First-principles data

When Y3CuZn2 [P-3m1] is calculated with SOGGA, the calculated band gap is 0.0 eV.

We ran DFT (PBEsol) on CuS [P63mc] and found that its volume is 17 Å³/atom. In experiments on CuS (P63/mmc), the volume is 16.82 Å³/atom (55 K, diffraction).

We ran rev-vdW-DF2 on ZnSiN2 [R3m] (at 10 GPa) and found that its volume is 10 Å³/atom.

When Al4PAs2Sb [R3m] (+3% [0001] uniaxial strain) is calculated with DFT (r2SCAN), the lattice constant a is 4.041 Å, the lattice constant c is 41.14 Å, the density is 3.515 g/cm³, the mean distance to the nearest neighbour is 2.477 Å, the shortest distance from P to its first shell of neighbours is 2.414 Å and the longest distance from P to its first shell of neighbours is 2.454 Å.

When Sc2MgO4 [R3m] is calculated with hybrid DFT (HSE06), the calculated smallest direct gap is 5.043 eV.

When MgZr3Pt2AgAl2 [Amm2] is calculated with PET-OMat-S (machine-learned potential) (remark: without LO-TO splitting), the highest zone-center phonon is 310 cm-1.

When Ir2CuAgAl4 [C222] is calculated with DFT (PBEsol) (remark: without LO-TO splitting), the highest zone-center phonon is 478 cm-1.

We ran optB88-vdW on Zr5Mo [C2/m] and found that its calculated band gap is 0.0 eV.

When Cd4MgS3Te2 [R3m] is calculated with DFT (r2SCAN), the hole mass (harmonic mean over directions) is 0.291 m_e.

When KLi6BiO6 [R-3m] is calculated with DFT (r2SCAN), the calculated smallest direct gap is 2.276 eV.

When POFCl2 [P21/c] (8 GPa) is calculated with rVV10, the calculated band gap is 4.9 eV.

When HfZrB2 [Amm2] is calculated with DFT-LDA, the formation energy is -0.7 eV/atom.

We ran DFT (r2SCAN) on Be4Zn2S3Se3 [P3m1] and found that its density is 3.937 g/cm³, its mean distance to the nearest neighbour is 2.200 Å, its lattice constant a is 3.660 Å, its lattice constant c is 18.18 Å and its mean distance from the Be site to its 4 nearest neighbours is 2.213 Å.

We ran DFT (PBEsol) on Nb5Si [Cmmm] and found that its volume is 17 Å³/atom.

When Hg5S2Se3 [I-4m2] is calculated with DFT (r2SCAN) (remark: without LO-TO splitting), the highest zone-center phonon is 240 cm-1.

We ran mBEEF on Ge3S2SeTe3 [R3] and found that its density of states within about 0.2 eV of the Fermi level is 0.462 states/eV per atom.

When MnZnCo2Se4 [P-42m] is calculated with DFT (r2SCAN), the mean distance from Zn to its 4 nearest neighbours is 2.512 Å.

We ran PET-OMat-S (machine-learned potential) on Y2Ni8SnGe [Immm] and found that its volume is 15 Å³/atom.

We ran DFT (r2SCAN) on Sr2MgTeO6 [C2/m] and found that its formation energy is -2.6 eV/atom.

We ran DFT-LDA on H6O2ICl [R3m] ((0001) in-plane biaxial strain of -3%) (remark: doubtful: it relaxed to a cell whose proportions differ from the given one's by over 8%) and found that its lowest optical phonon at the zone centre (negative if imaginary) is 76.40 cm⁻¹.

We ran DFT (PBEsol) on TaNi6Cu [P-6m2] and found that its elastic constant C33 is 401.8 GPa, its elastic constant C44 is 69.14 GPa, its Poisson's ratio (Hill average) is 0.338, its longitudinal speed of sound in a polycrystal is 5.547 km/s, its transverse speed of sound in a polycrystal is 2.742 km/s and its elastic Debye temperature is 408.7 K.

We ran DSH on KNa2Au3P2 [R-3m] (+4.5% shear deformation between [1-100] and [0001]) and found that its calculated band gap is 1.2 eV.

When Cs2Na2ZrS3Se [P1] is calculated with DFT (PBEsol), the lowest optical phonon at the zone centre (negative if imaginary) is 32.20 cm⁻¹, the mean electronic relative permittivity is 3.275 and the long-wavelength refractive index (mean over directions) is 1.810.

We ran hybrid DFT (HSE06) on SnB2ZrS3O3 [P1] and found that its electron effective mass is 1.91 m_e.